With HSEsol, we obtain for In4AlPAs4 in Imm2 a cell volume per atom of 26.0 Å^3/atom.
Calculations on Ta5Rh in P4/mmm (-1% equibiaxial strain in (001)) with r²SCAN+SOC yield a cell volume per atom of 17.1 Å^3/atom.
With optB88-vdW, we obtain for Bi2S2Se in Immm a cell volume per atom of 31.5 Å^3/atom.
With r²SCAN-L, we obtain for NbRuRhPt in Pmmm a cell volume per atom of 15.0 Å^3/atom.
Measurements on unstrained ZnO (P63mc) find a volume of 11.90 Å³/atom (298 K, diffraction). Calculations on wurtzite ZnO in P63mc (-1.5% biaxial strain in the (10-10) plane) with r²SCAN+D4 yield a cell volume per atom of 11.6 Å^3/atom.
With hybrid DFT (HSE06), we obtain for In3Al2P3As2 in R3m (at p = 1.5 GPa) a cell volume per atom of 24.1 Å^3/atom.
Experimentally, Cu2CdSiS4 (Pmn21) at ambient pressure has a volume of 19.24 Å³/atom (diffraction). Calculations on Cu2CdSiS4 in Pmn21 (at p = 10 GPa) with MACE-MPA-0 (machine-learned potential) yield a cell volume per atom of 17.7 Å^3/atom.
Calculations on Ti2PdSi2 in Immm with mBEEF yield a cell volume per atom of 14.7 Å^3/atom.
Calculations on K3CuC4N4 in R3c with AM05 yield a cell volume per atom of 19.6 Å^3/atom.
Calculations on Ge2SSeTe2 in Pm with rVV10 yield a cell volume per atom of 29.7 Å^3/atom.
With r²SCAN+rVV10+SOC, we obtain for Na2LaBiTeS3 in Pm (-0.5% uniaxial strain along [001]) a cell volume per atom of 26.5 Å^3/atom.
With DFT (r2SCAN), we obtain for Mg2Zn2CdS5 in Cm a cell volume per atom of 21.9 Å^3/atom.
With HSE12s, we obtain for Ti5Si in R32 a cell volume per atom of 16.0 Å^3/atom.
Calculations on TaRh in Pmma with PBEsol+SOC yield a cell volume per atom of 15.5 Å^3/atom.
With DFT (r2SCAN), we obtain for Mo6B3C in Amm2 (-1% equibiaxial strain in (001)) a cell volume per atom of 11.2 Å^3/atom.
Calculations on MgZn2S3 in P63mc with DFT (r2SCAN) yield a cell volume per atom of 20.6 Å^3/atom.
As measured, unstrained LaNi2P2 (I4/mmm) has a volume of 15.47 Å³/atom (diffraction). With AM05, we obtain for LaNi2P2 in I4/mmm (+2% equibiaxial strain in (001)) a cell volume per atom of 15.1 Å^3/atom.
With HSE06+D3(BJ), we obtain for MgPt3S8 in R-3m a cell volume per atom of 17.9 Å^3/atom.
When TaIr (Pmma) is measured, the volume is 15.47 Å³/atom (diffraction). With rMS-RPBEl, we obtain for TaIr in P4/mmm a cell volume per atom of 15.7 Å^3/atom.
When LaInO3 (Pnma) is measured, the volume is 13.97 Å³/atom (295 K, diffraction). Calculations on orthorhombic lanthanum indate with DFT (r2SCAN) yield a cell volume per atom of 14.1 Å^3/atom.
Calculations on La2AuNi2 in Immm with DFT-PBEsol yield a cell volume per atom of 20.0 Å^3/atom.
Calculations on Cd2Zn3STe4 in R3m with DFT (LDA) yield a cell volume per atom of 28.3 Å^3/atom.
Experiment gives Al (Fm-3m) a volume of 16.41 Å³/atom (diffraction). Calculations on aluminum (Al) in P-62m with DFT-PBEsol yield a cell volume per atom of 16.6 Å^3/atom.
With r²SCAN+rVV10, we obtain for Ba2CoAuN in P4/mmm (at 4.5 GPa) a cell volume per atom of 21.6 Å^3/atom.